Simulation summary

Compound; Space group; Case; Theory; Cell volume per atom [Å^3/atom]; observed
diamond cubic Sn; -; -; RPBE; 38; volume = 34.19 Å³/atom (diffraction)
orthorhombic TaCrS4; #65; +1.5% strain applied along the [010] axis; MACE-MPA-0 (machine-learned potential); 19; -